Computed values

| formula | symmetry | system | theory | remark | result | experimental value |
|---|---|---|---|---|---|---|
| Pd9MnTa2 | I4/mmm, no. 139 | uniaxial [100] strain of -1.2% | r2SCAN | not the ground state | magnetic moment 0.42 Bohr magnetons per atom | - |
| Cu2B2S3Se | Pc | +1.5% uniaxial strain along [100] | r2SCAN | - | maximum first-shell S–neighbour separation r_max 1.979 angstrom; average strain perpendicular to the loading direction -0.374 % | - |
| HfWO5 | C2/m | - | AM05 | - | cell volume per atom 14.1 Å^3/atom | - |
| C16Co3CrNO14 | P21/m, no. 11 | - | DD-RSH-CAM | - | theoretical energy band gap 5.01 eV | - |
| AlCsAsH | P3m1, no. 156 | (0001) in-plane biaxial strain of +2.4% | PBEsol | - | cell volume per atom 24.8 Å^3/atom | - |
| wadsleyite (Mg2SiO4) | Imma | +2.4% biaxial strain in the (001) plane | r2SCAN | - | lattice parameter a 5.831 angstrom; unit-cell parameter b 11.70 angstrom; unit-cell edge length c 8.093 angstrom; density 3.384 g/cc; average nearest-neighbor distance 1.793 angstrom; minimum first-shell coordination distance d_min of Si 1.646 angstrom | Mg2SiO4 (Imma): a = 5.7, b = 11.438, c = 8.257 Å (diffraction, on the paper's own axes); unstrained Mg2SiO4 (β, Imma): density = 3.47 g/cm³ (298 K) |
| AlPt2Pd | P4/mmm, no. 123 | - | PBEsol+DMFT | - | max. long-lived d moment (PM state) 0.056 Bohr magnetons; largest instantaneous d-shell magnetic moment 0.788 Bohr magnetons; quasiparticle mass enhancement 1.030 | - |
| K2GeCl6 | I4/m, no. 87 | - | PBEsol+D3 | doubtful | Hill shear modulus 11.27 GPa; Hill Young's modulus EH 28.87 GPa; C11 39.83 GPa; C12 9.81 GPa; C13 16.70 GPa | - |
| MgMnTeO6 | P312 | at 2 GPa | LDA | not the ground state | theoretical energy band gap 0.85 eV | - |
| HfMo6P4 | P-6m2 | at 1.5 GPa | r2SCAN | - | electronic density of states near the Fermi level (within about 0.4 eV) 0.619 states/eV per atom | - |
| BiAgCs2Cl6 double perovskite | - | -2.25% (001) biaxial strain, out-of-plane dimension fixed | SCAN+rVV10 | - | theoretical direct band gap 2.994 eV | - |
| SnSi2O6 | C222 | -2.4% biaxial strain in the (001) plane | rev-vdW-DF2 | - | directional harmonic mean hole mass ⟨1/mh*⟩⁻¹ 1.807 m0 | - |
| ZnCdMgSe2S | P1, no. 1 | - | r2SCAN | - | cell volume per atom 24.6 Å^3/atom | - |
| AgTiHf | P4/nmm, no. 129 | - | vdW-DF | - | electronic density of states near the Fermi level (within about 0.2 eV) 1.048 states/eV per atom | - |
| Sc6As4SeS | C2 | - | vdW-DF3-opt1 | - | electronic density of states near the Fermi level (within about 0.4 eV) 0.347 states/eV per atom | - |
| Ni6SiGe | P4/mmm, no. 123 | +2% [100] uniaxial strain, lateral dimensions fixed | OFR2 | - | E(ε) − E(0) 3.918 meV/atom; axial stress under uniaxial loading (tensile positive) 6.449 GPa | - |
| ZnCd5Se4Te2 | P3m1, no. 156 | - | Stillinger-Weber (force field) | - | Hill shear modulus 24.37 GPa; Hill Young's modulus EH 62.89 GPa; C11 84.81 GPa; C12 34.42 GPa; C13 30.91 GPa; C33 87.74 GPa | - |
| HgLiRbTe2 | I-4m2, no. 119 | - | PBEsol | without LO-TO splitting | top zone-centre optical mode 276 cm⁻¹ | - |
| HgBH5 | C2/c, no. 15 | - | PBEsol | - | cell volume per atom 10.0 Å^3/atom | - |
| Ta2Sn2S7Se | P3m1 | - | rVV10 | - | electronic density of states near the Fermi level (within about 0.4 eV) 0.349 states/eV per atom | - |
| orthorhombic ZrPbO3 | - | - | PET-OMat-S (machine-learned potential) | - | cell volume per atom 14.7 Å^3/atom | volume = 14.25 Å³/atom (300 K, diffraction) |
| TlHBr2 | I4/mcm | +3% shear strain between [110] and [001] | r2SCAN | - | directional harmonic mean hole mass ⟨1/mh*⟩⁻¹ 0.606 m0; E(ε) − E(0) 0.472 meV/atom; shearing stress 0.181 GPa | - |
| TlGaFe6 | P4/mmm, no. 123 | (001) in-plane biaxial strain of -0.75% | LDA | - | magnetic moment 1.71 Bohr magnetons per atom | - |
| SnHf2SiO8 | P2/m, no. 10 | - | MS1 | - | directional harmonic mean hole mass ⟨1/mh*⟩⁻¹ 1.910 m0 | - |
| AgLiNaF6 | P-31c, no. 163 | - | PBEsol | doubtful: the average over energy may be far from the value at the Fermi level itself, and can even change the other way | electronic density of states near the Fermi level (within about 0.4 eV) 0.612 states/eV per atom | - |
| SrY2S3 | P-3m1 | started as P-3m1 (form 1) | WC | - | electronic density of states near the Fermi level (within about 0.4 eV) 0.359 states/eV per atom | - |
| MnAgS2 | R3m, no. 160 | - | PBEsol | - | ΔEf -0.40 eV atom⁻¹ | - |
| SnPb4S2Se3 | R-3m, no. 166 | (0001) in-plane biaxial strain of -2% | CHGNet 0.3.0 (machine-learned potential) | - | E(ε) − E(0) 1.356 meV/atom; mean biaxial stress (tension positive) -0.377 GPa | - |
| ZnAgCaSi2 | F222, no. 22 | atomic ordering with F222 symmetry | r2SCAN | - | density 4.861 g/cc; average nearest-neighbor distance 2.577 angstrom; lattice parameter a 5.916 angstrom; unit-cell parameter b 10.47 angstrom; unit-cell edge length c 17.84 angstrom | - |
| Bi2MgBa2 | Cmc21, no. 36 | uniaxial [010] strain of -0.8% | HSE06 | - | theoretical direct band gap 0.935 eV | - |
| Sn3Ni7 | C2/m, no. 12 | - | r2SCAN | - | electronic density of states near the Fermi level (within about 0.2 eV) 0.533 states/eV per atom | - |
| InPt6Mn | P4/mmm, no. 123 | - | WC | - | magnetic moment 0.51 Bohr magnetons per atom | - |